Calculated properties

* intermetallic Fe8Co2Ga (space group C2/m, #12): r2SCAN meta-GGA largest atomic moment 2.84 μB, magnetisation 2.24 T, size of the spin polarisation at Fermi level 32 %, lead of parallel spins over the best other order 78 meV per magnetic atom
* MnAl2Si (space group P63/mmc): r²SCAN, from the optical spectrum plasma energy of the free electrons 3.08 eV
* HoScO3 (space group Pnma): r²SCAN+rVV10 bulk modulus 187 GPa
* Sc3GaO6 (space group R-3): G₀W₀@r²SCAN (with r²SCAN's spin-orbit coupling added) computed least direct gap by G0W0 with spin-orbit coupling 7.19 eV, computed excess of the least direct gap over the band gap by G0W0 with spin-orbit coupling 0.08 eV
* strontium titanium oxide (Sr2Ti3O8) (space group C2/m, #12): r2SCAN meta-GGA (remark: without LO-TO splitting) highest zone-center phonon 694 cm⁻¹
* mercury arsenide (HgAs2) (space group P-3m1, #164): HSE06, on the structure from r²SCAN+D4 electronic permittivity in HSE06 12.22
* Y3GeN2 (space group P6_3/mmc, #194): G₀W₀@r²SCAN lifetime of electrons at 2 eV by G0W0 6.3 fs, inelastic mean free path of electrons at 2 eV by G0W0 2.7 nm, inelastic mean free path of electrons at 5 eV by G0W0 0.8 nm, lifetime of holes at 2 eV by G0W0 9.7 fs, inelastic mean free path of holes at 2 eV by G0W0 2.47 nm
* MoO(PO4) (space group Cc, #9): r²SCAN+U shear modulus 45 GPa, Young's modulus 111 GPa
* LiGdUF8 (space group I-4): harmonic phonons (r²SCAN+U, with PBEsol+U's Born charges) mean phonon frequency by r2SCAN+U 258 cm⁻¹, zero-point energy by r2SCAN+U 47.9 meV per atom, top of the phonon spectrum by r2SCAN+U 530 cm⁻¹, mean force constant of F by r2SCAN+U 99 N/m, mean frequency of F's phonons by r2SCAN+U 274.2 cm⁻¹
* calcium gallium aluminum selenide (CaGaAlSe4) (space group I-4, #82): r²SCAN+rVV10 magnetic moment 0.00 μB per atom
* zinc molybdenum oxide (ZnMoO2) (space group R-3m, #166): HSE06 hybrid DFT magnetic moment 0.00 μB per atom
* gadolinium yttrium oxide (Gd3Y13O24) (space group P1, #1): r2SCAN meta-GGA density 5.54 g/cm³, energy above competing phases 1 meV/atom, cohesive energy 7.19 eV/atom
* intermetallic OsAl2 (space group I4/mmm, #139): r2SCAN meta-GGA shear modulus 157 GPa, Young's modulus 376 GPa
* CuAl2AsSe2 (space group I-4m2, #119): r2SCAN meta-GGA computed Kane energy of the transition across the least direct gap 1.56 eV
* Ag2GeO3 (space group P2_12_12_1, #19): r²SCAN's bands fitted to HSE06's (with spin-orbit coupling) band gap of the bands used, in HSE06 with spin-orbit coupling 1.47 eV
* Ti3Se2S4 (space group P3m1): r²SCAN+rVV10 volume 20.2 Å³ per atom
* double perovskite Ca3WO6: r²SCANh (remark: without LO-TO splitting) highest zone-center phonon 828 cm⁻¹; vs experiment: highest zone-centre phonon 811 cm⁻¹ (powder, Raman)
* cesium tungsten selenide (Cs2WSe4) (space group Pnma, #62): HSE06, with r²SCAN's spin-orbit correction computed band gap in the photodiode 2.23 eV
* SrScIO6 (space group P312, #149): r2SCAN meta-GGA formation energy -2.09 eV per atom
* CaWN3 (space group C2/m): QSGW with the vertex band gap by QSGW with the vertex 1.74 eV, least direct gap by QSGW with the vertex 1.74 eV
* HgGaSbTe(01-15) surface (space group R3m, #160): r²SCAN+rVV10 surface energy 0.50 J/m²
* gadolinium aluminum oxide (Gd3AlO) (space group Pm-3m, #221), temperature: 300, mass of: O, mass: 100.0: Boltzmann equation in r²SCAN, with O's mass set to 100 mean width of the phonons, as a share of their frequency, at 300 K by the Boltzmann equation in r2SCAN, with one element's mass changed 0.88 %, share of the lattice thermal conductivity that is tunnelling between modes at 300 K by the Boltzmann equation in r2SCAN, with one element's mass changed 1.61 %, share of the heat-carrying phonons' scattering that is by four-phonon collisions at 300 K by the Boltzmann equation in r2SCAN, with one element's mass changed 8.8 %, free path beyond which half of the heat is carried at 300 K by the Boltzmann equation in r2SCAN, with one element's mass changed 25.6 nm
* Sb2TeS2(401) surface (space group C2/m, #12): r²SCAN+rVV10 surface energy 0.20 J/m²
* calcium iron chromium oxide (Ca2FeCrO5) (space group Pnma, #62): Meep, on r²SCAN+U with the gap of HSE06 wire-grid extinction ratio at 248 nm 8.3 dB, wire-grid transmittance at 248 nm 74 %
* magnesium indium sulfide (MgIn5S8) (space group F-43m, #216): r2SCAN meta-GGA root-mean-square Fermi velocity 5.89 10⁵ m/s, plasma frequency along a 2.81 eV, plasma frequency along b 2.81 eV, plasma frequency along c 2.81 eV
* Zr2O (space group P312): Meep, on r²SCAN wire-grid extinction ratio at 365 nm 27.2 dB, wire-grid transmittance at 365 nm 65 %
* SnSbSe3 (space group R3m, #160): r²SCAN+rVV10, from the Fermi surface mean plasma frequency 3.05 eV
* HoNiO3 perovskite (space group Pnma, #62): DFT-LDA reflectance at 58.4 nm by TDDFT 9.8 %, reflectance at 30.4 nm by TDDFT 3.43 %, depth of absorption at 58.4 nm by TDDFT 7.2 nm, depth of absorption at 30.4 nm by TDDFT 9.1 nm
* Ga4GeS4 (space group Pa-3): Boltzmann equation in r²SCAN+rVV10 share of the lattice thermal conductivity that is tunnelling between modes at 300 K by the Boltzmann equation in r2SCAN 3.35 %, ratio of the best direction's lattice thermal conductivity to the worst's at 300 K by the Boltzmann equation in r2SCAN 1.00, lattice thermal conductivity in its worst direction at 300 K by the Boltzmann equation in r2SCAN 8.79 W/(m K), mean width of the phonons, as a share of their frequency, at 300 K by the Boltzmann equation in r2SCAN 0.61 %, mean lattice thermal conductivity in r2SCAN with dispersion forces at 300 K 8.79 W/(m K)
* enargite-type Cu3PS4: r2SCAN meta-GGA density 4.24 g/cm³, energy above competing phases -63 meV/atom, cohesive energy 3.72 eV/atom
* Sc4V2O9 (space group P-3c1): r2SCAN meta-GGA formation energy -3.40 eV per atom
* zirconium cobalt hydride (ZrCoH3) (space group Cmcm, #63), wavelength: 633, thickness: 10: r2SCAN meta-GGA yellowness b* 2, chroma C* 2, share of sunlight that a flat surface absorbs 54 %, transmittance of daylight through a film 10 nm thick 25 %